DFT results

When Ti3Nb3Sb2 (space group R32) is calculated with r2SCAN meta-GGA, the real permittivity ε′ at 633 nm is 1.6 and the imaginary relative permittivity (2nk) at 633 nm is 26.

We ran HSE06 hybrid DFT on triclinic Ni3Mn2CrP6O24 (space group P1) and found that its maximum absolute local magnetic moment on Mn (atomic-sphere integration) is 3.52 μB, its maximum absolute local magnetic moment on Cr (atomic-sphere integration) is 1.74 μB, its maximum absolute local magnetic moment on Ni (atomic-sphere integration) is 1.68 μB and its maximum absolute local magnetic moment on O (atomic-sphere integration) is 0.10 μB.

When monoclinic Ag2SrSiSe2S2 (space group C2) is calculated with r2SCAN meta-GGA, the size of the S NMR quadrupolar coupling CQ is 16.1 MHz and the S NQR frequency ν_NQR (highest line) is 8.59 MHz.

When C2H2AgClN2S2 (space group P212121) is calculated with r2SCAN+SOC, the hole-band spin splitting is 0.00 meV and the spin splitting of the conduction band is 0.00 meV.

We ran r2SCAN meta-GGA on trigonal TiHfCSb (space group P-3m1) and found that its atomic volume is 16.1 Å³/atom.

We ran r2SCAN meta-GGA on monoclinic Ag2PdSc8 (space group C2/m) and found that its net magnetization is 0.00 μ_B/atom.

When orthorhombic PdCuF4 (space group Pnc2) is calculated with r2SCAN+U, the average QTAIM atomic volume of Cu is 8.8 Å^3, the average QTAIM atomic volume of Pd is 14.9 Å^3 and the average QTAIM atomic volume of F is 12.8 Å^3.

We ran r2SCAN meta-GGA on rutile SnO2 (space group P42/mnm) and found that its electron mass m* in the basal (ab) plane is 0.24 m_e and its me* along c is 0.20 m_e. Measurements on SnO2 (P42/mnm) find an electron mass of 0.299 m_e (in the basal plane, submillimetre cyclotron resonance) and an electron mass of 0.23 m_e (along c).

When tetragonal SnRbBr2Cl (space group I4/mcm) is calculated with HSE06 hybrid DFT, the calculated minimum direct energy gap is 1.43 eV, the calculated band gap including spin-orbit coupling is 1.08 eV and the calculated min. direct gap (incl. SOC) is 1.08 eV.

We ran r2SCAN meta-GGA on the 119Sn Mössbauer spectrum of RbNaSnF6 (space group Pbcn) and found that its Sn Mössbauer shift δ (w.r.t. CaSnO3 or SnO2) is -0.27 mm/s, its quadrupole splitting (QS) at the Sn site is -0.24 mm/s, its tin electric field gradient (Vzz) is 2.86 ×10²¹ V/m² and its asymmetry parameter of the electric field gradient at Sn is 0.33.

We ran HSE06 hybrid DFT on monoclinic RbGeSbTe3 (space group P21/m) and found that its calculated bandgap energy is 1.01 eV.

We ran r2SCAN+rVV10 on monoclinic SnTeSe4 (space group P2/m) and found that its Sn 5s PDOS at EF (states/eV/Sn atom) is 0.011, its Sn 5p PDOS at EF (states/eV/Sn atom) is 0.002, its Te 5s PDOS at EF (states/eV/Te atom) is 0.029, its Te 5p PDOS at EF (states/eV/Te atom) is 0.001 and its Se 4p PDOS at EF (states/eV/Se atom) is 0.054.